* orthorhombic GeS [Pnma], sheet, 1 layer: DFT-LDA ionization potential (IP) 5.14 eV; vs experiment: GeS (orthorhombic (GeS-type, Pnma)): ionisation energy 5.7 eV (photoemission)
* indium monoantimonide-I(110) surface, 9.3 Å thick film: DFT-LDA conduction band minimum below the vacuum level 3.93 eV; vs experiment: electron affinity 4.59 eV (single crystal, (110) face, photoelectric threshold minus gap)
* ordered In₀.₅Ga₀.₅AlO₃ [R3]: HSE06@PBE calculated electronic band gap 4.48 eV
* B8 Cr1 Fe1 [P2/m]: MACE-MPA-0 (machine-learned potential) ΔEf -0.25 eV atom⁻¹
* Bi1 Nb1 Te4(110) surface [Imma], 11.4 Å thick film: SevenNet-l3i5+D3(BJ) (machine-learned potential) γ_surf 0.33 J/m2
* Co2 Os1 [C2/c]: DFT (PBEsol) mean nearest-neighbour (NN) distance of osmium for a coordination number of 12 2.520 Å, mean nearest-neighbour (NN) distance of cobalt for a coordination number of 12 2.514 Å
* SnSi2CGe2 [P1], P substituting for C (3-fold site), 1 in 6: r2SCAN meta-GGA unit cell dimension a 3.851 Å, unit-cell parameter b 7.638 Å, lattice constant c 8.497 Å, ⟨d⟩ from the doped site to its 3 NNs 2.448 Å, ΔV_atom/V_atom 2.817 %
* ordered In₀.₅Al₀.₅P₀.₅As₀.₅ [R3m], Zn_In, 1/7 substitution: PBEsol+D3(BJ) (remark: doubtful: it includes the strain energy of another functional's geometry) energy of substitution 0.54 eV
* titanium monosilicide (TiSi) [Cmmm], (010) slab, 8.4 Å thick film: DFT (PBE) DOS within ~0.2 eV of EF 0.896 states/eV per atom
* wurtzite gallium(III) antimonide(101̄0) surface, 15.2 Å thick film: DFT (PBEsol) conduction band minimum below the vacuum level 4.06 eV; vs experiment: GaSb (F-43m): electron affinity 4.06 eV (approximate value)
* orthorhombic tridymite (SiO2) [C2221], (110) surface, 13.2 Å film: MACE-MPA-0 (machine-learned potential) γ_surf 1.69 J/m2; vs experiment: SiO2 (phase not stated): mean surface energy 0.2577 J/m² (powder, filler surface in air, sum of dispersion and polar components, gravimetric wetting measurement)
* Li1 Pd2 Sb1(110) surface [Fm3̄m], 6.8 Å thick film: r2SCAN meta-GGA (remark: doubtful: it includes the strain energy of another functional's geometry) γ_surf 0.81 J/m2
* Se2 Te4 Ti3 [P3m1], S_Se (site 1 of 2), 1/8 substitution: PBE+D3(BJ) unit cell dimension a 3.616 Å, lattice constant c 18.75 Å, ⟨d⟩ from the doped site to its 3 NNs 2.404 Å, ΔV_atom/V_atom -0.328 %
* ZrO2 [P42/nmc], (100) surface, 5.4 Å film: HSE06@PBE ionization potential (IP) 6.14 eV
* Co1 Ta2(101) surface [I4/mcm], 5.8 Å thick film: revPBE work function Φ 3.65 eV
* Hf2 N1 P1 [R3̄m], C_N, x_C = 14.3%: DFT (PBE) DOS within ~0.4 eV of EF 0.249 states/eV per atom
* Cr1 H2 O2 [Cmc2₁]: r2SCAN+rVV10 (remark: not the ground state) effective mass of electrons 0.59 mₑ
* ordered Sn₀.₅Ge₀.₅ [R3̄m]: DFT (PBE) (remark: doubtful) DOS within ~0.4 eV of EF 0.060 states/eV per atom
* Mo1 Si4 Ta1 Ti2 [Pmm2]: r2SCAN meta-GGA V/N 14.9 Å3/atom
* magnesium monoxide (MgO) [F4̄3m]: rigid-ion Morse (force field) G_VRH 29.96 GPa, Young's modulus (Voigt–Reuss–Hill average) 83.04 GPa, stiffness matrix element C11 135.6 GPa, stiffness matrix element C12 114.2 GPa, stiffness matrix element C44 57.88 GPa; vs experiment: MgO (Fm-3m): shear modulus 128 GPa, Young's modulus 300 GPa (298 K)
* L10 NiFe(110) surface [P4/mmm], 14.0 Å thick film: DFT (PBEsol) work function Φ 4.73 eV
* C1 Ge1 Si2(112̄0) surface [R3m], 10.1 Å thick film: PET-OMAD-S (machine-learned potential) (remark: doubtful: the cells may differ in a second way, such as a distortion that only some of them made, so their differences needn't come from the stated change) γ_surf 0.56 J/m2
* ordered Ca₀.₂₅Sr₀.₇₅, (111)-cut slab, slab thickness of about 14 Å: LDA (VWN) (remark: doubtful) DOS within ~0.2 eV of EF 1.188 states/eV per atom
* ordered W₀.₇₅Mo₀.₂₅Si₂ [Cmmm]: vdW-DF-C09 DOS within ~0.4 eV of EF 0.128 states/eV per atom